Simulation summary

- ordered CsO$_3$Br$_{0.5}$Cl$_{0.5}$ (No. 8): PBEsol formation enthalpy -0.8 eV atom⁻¹
- SSb$_2$SeTe (No. 160): r²SCAN+D4 formation enthalpy -0.2 eV atom⁻¹
- ordered K$_{0.5}$Li$_{0.5}$NbO$_3$ (No. 146): PBE formation enthalpy -2.5 eV atom⁻¹
- In2GaAlO6 (Cm): PBEsol formation enthalpy -2.0 eV atom⁻¹
- AlTi (No. 166): SevenNet-l3i5 (machine-learned potential) formation enthalpy -0.3 eV atom⁻¹ [measured: AlTi (P4/mmm): formation enthalpy = -74.5 kJ/mol]
- ordered Si$_{0.5}$Ge$_{0.5}$ (No. 194): SevenNet-0 (machine-learned potential) (remark: doubtful: it relaxed to a cell whose proportions differ from the given one's by over 8%) formation enthalpy 0.3 eV atom⁻¹
- As$_2$S$_3$, 2D sheet: vdW-DF2 (remark: doubtful: it includes the strain energy of another functional's geometry) formation enthalpy 0.0 eV atom⁻¹
- ordered Mg$_{0.5}$Zn$_{0.5}$GeO$_3$ (No. 146): PBE (remark: doubtful: it includes the strain energy of another functional's geometry) formation enthalpy -1.8 eV atom⁻¹
- AsCs$_3$ (No. 225): LDA formation enthalpy -0.4 eV atom⁻¹
- CPbSiSn (No. 156): AM05 (remark: doubtful: it includes the strain energy of another functional's geometry) formation enthalpy 0.7 eV atom⁻¹
- W2Ta2Ge3Si5 (Pm): optB88-vdW formation enthalpy 0.0 eV atom⁻¹
- GaSSeTl (No. 156): PET-OMat-S (machine-learned potential) (remark: doubtful: it includes the strain energy of another functional's geometry) formation enthalpy -0.3 eV atom⁻¹
- Cd$_5$HgS$_3$Te$_3$ (No. 156): r²SCAN formation enthalpy -0.5 eV atom⁻¹
- LaYLu2O6 (P-3m1): PBEsol (remark: doubtful: it includes the strain energy of another functional's geometry) formation enthalpy -3.5 eV atom⁻¹
- LaNbO$_6$Pb$_2$ (No. 25): rev-vdW-DF2 formation enthalpy -2.4 eV atom⁻¹
- Al$_3$Sc$_2$Ta$_2$ (No. 191): r²SCAN (remark: doubtful: it includes the strain energy of another functional's geometry) formation enthalpy -0.4 eV atom⁻¹
- CoRu (No. 166): PBEsol (remark: not the ground state) formation enthalpy 0.2 eV atom⁻¹
- CuO$_2$Sc (No. 187): PBEsol formation enthalpy -2.1 eV atom⁻¹
- TiIn3N4 (Pm-3m): SevenNet-l3i5 (machine-learned potential) formation enthalpy 0.0 eV atom⁻¹
- Co$_4$MgS$_6$ (No. 148): PBE (remark: doubtful: it includes the strain energy of another functional's geometry) formation enthalpy -0.4 eV atom⁻¹
- MoTi (No. 65): PET-OMAD-S (machine-learned potential) formation enthalpy -0.1 eV atom⁻¹
- LaNiO$_3$ (No. 221): PBEsol formation enthalpy -2.2 eV atom⁻¹
- Hf$_3$N$_8$Si$_3$ (No. 174): PBE (remark: doubtful) formation enthalpy -1.1 eV atom⁻¹
- GaO$_7$ScSi$_2$ (No. 5): MACE-MPA-0 (machine-learned potential) formation enthalpy -2.9 eV atom⁻¹
- AlBSb2 (P3m1): r²SCAN formation enthalpy 0.2 eV atom⁻¹
- InTl (No. 227): LDA formation enthalpy 0.0 eV atom⁻¹
- MgO$_4$SnZn (No. 74): SevenNet-l3i5 (machine-learned potential) formation enthalpy -1.8 eV atom⁻¹
- cubic CTi$_2$: PBEsol formation enthalpy -0.7 eV atom⁻¹
- diaspore (AlHO$_2$) (No. 62): MS2 (remark: doubtful: it includes the strain energy of another functional's geometry) formation enthalpy -2.4 eV atom⁻¹ [measured: formation enthalpy = -1000 kJ/mol, or -2.591 eV/atom (α, orthorhombic, 298.15 K)]
- Ti2CN (Imm2): PBE formation enthalpy -0.8 eV atom⁻¹
- Ag$_2$Cl$_3$ (No. 167): LDA formation enthalpy -0.5 eV atom⁻¹
- HfSiO4 (P-3m1): PBE formation enthalpy -2.8 eV atom⁻¹ [measured: HfSiO4 (I41/amd): formation enthalpy = -2050 kJ/mol (powder, 298 K, drop solution calorimetry)]